Computed values

Compound & Symmetry & System & measured & Method & Remark & ω_max(Γ) [cm^-1] \\
\hline
SbAlP2 & Cm & - & - & PBEsol & without LO-TO splitting & 430 \\
NiCuAl2 & P4/mmm & - & - & LDA & without LO-TO splitting & 368 \\
LaLuO2S & P3m1 & - & - & PBE & without LO-TO splitting & 673 \\
LiAg2 & P2/m & +1% uniaxial strain along [010] & - & LDA & without LO-TO splitting & 383 \\
AlBNP & P-6m2 & - & - & PET-OMAD-S+D3(BJ) (machine-learned potential) & without LO-TO splitting & 1009 \\
wurtzite lithium chloride & - & - & LiCl (Fm-3m): highest zone-centre phonon = 201 cm⁻¹ (film, far-infrared transmission) & PBE & without LO-TO splitting & 363 \\
RuCo7 & P4/mmm & - & - & SevenNet-l3i5 (machine-learned potential) & without LO-TO splitting & 270 \\
ScInAlN3 & C2/m & - & - & PET-OMat-S+D3(BJ) (machine-learned potential) & without LO-TO splitting & 659 \\
RuFe & Pm-3m & - & - & PET-OMat-S (machine-learned potential) & without LO-TO splitting & 201 \\
bromellite (beryllium oxide) & - & +2.4% biaxial strain in the (10-10) plane & unstrained BeO (bromellite, P63mc): highest zone-centre phonon = 1097 cm⁻¹ (Raman) & Tersoff (force field) & without LO-TO splitting & 1163 \\
Ti4GeSi & P-6m2 & - & - & PBE & without LO-TO splitting & 346 \\
Li2AgPb & F-43m & - & - & PET-OMat-S (machine-learned potential) & without LO-TO splitting & 293 \\